Computed values

compound; symmetry; case; functional; calculated E_g [eV]; lab value
hexagonal diamond (carbon); -; -0.8% biaxial strain in the (0001) plane; revPBE+D3(BJ); 3.8; unstrained C (diamond, Fd-3m): band gap 5.4 eV (0 K)
NaInHf2Se6; Amm2; at 4 GPa; PBEsol; 0.0; -
cesium silicofluoride (Cs2SiF6); Fm-3m; on the lattice of Tl2SiF6; SCAN; 8.8; -
Co4Pd; Cmcm; +1.5% uniaxial strain along [100]; PBE; 0.0; -
LaPb2NbO6; Amm2; -; HSE06@PBE; 3.9; -
ordered In0.25Ga0.75N; Cm; -; HSE06@PBE; 1.9; In0.25Ga0.75N (alloy, P63mc): band gap 2.55 eV (film, 105 nm, 295 K, optical transmission)
HfMoO5; I4mm; -; LDA; 0.9; -
ScSbSeTe2; -; 2D form, +1% biaxial strain in its plane; GLLB-SC; 1.8; -
SnPtS4; P-3m1; +1.5% biaxial strain in the (0001) plane; GW (G0W0@PBE); 1.0; -
CoAuZn3; P3m1; -; PBEsol; 0.0; -
zincblende boron monophosphide; F-43m; +2.4% biaxial strain in the (001) plane, other dimensions held; PBE0@PBE; 2.3; unstrained BP (adamantine, F-43m): band gap 2.0 eV (300 K)
ordered Cd0.5Hg0.5ZrS3; R32; +1.6% biaxial strain in the (0001) plane, other dimensions held; r2SCAN; 1.2; -
α-quartz SiO2; P3221; -1% biaxial strain in the (0001) plane; HSE06@PBE; 7.7; unstrained SiO2 (α-quartz, P3121): band gap 8.9 eV
GaBNP; P3m1; -; GW (G0W0@PBE); 1.5; -
SiHfO4; Cmmm; -; rSCAN; 2.5; SiHfO4 (amorphous): band gap 6.0 eV
SnSi2O6; C222; -; HSE06@PBE; 5.1; -
NaCdHBr2; Pmmm; -; r2SCAN+D3(BJ); 2.1; -
arsenic (As); -; 2D form, +3% uniaxial strain in its plane, at right angles to a shortest lattice vector, other dimensions held; LDA; 0.2; -
Sn4S7Se; P3m1; +2.4% biaxial strain in the (0001) plane; HSE06@PBE; 1.6; -
AlGa3N4; Cm; +4.5% shear strain between [001] and [010]; revPBE; 2.6; AlGa3N4 (alloy, P63mc): band gap 3.95 eV (film, 106 nm, 300 K, spectroscopic ellipsometry)
Pb2Cd3S4Se; Imm2; +1.5% biaxial strain in the (001) plane, other dimensions held; r2SCAN; 1.3; -
ordered Sc0.75Al0.25N; Pmmm; +1.5% biaxial strain in the (100) plane, other dimensions held; r2SCAN; 0.7; -
HfTa2C3; P2/m; -; PBEsol; 0.0; -
Ga3PAs2; Cc; -; HSE06@PBE; 1.7; -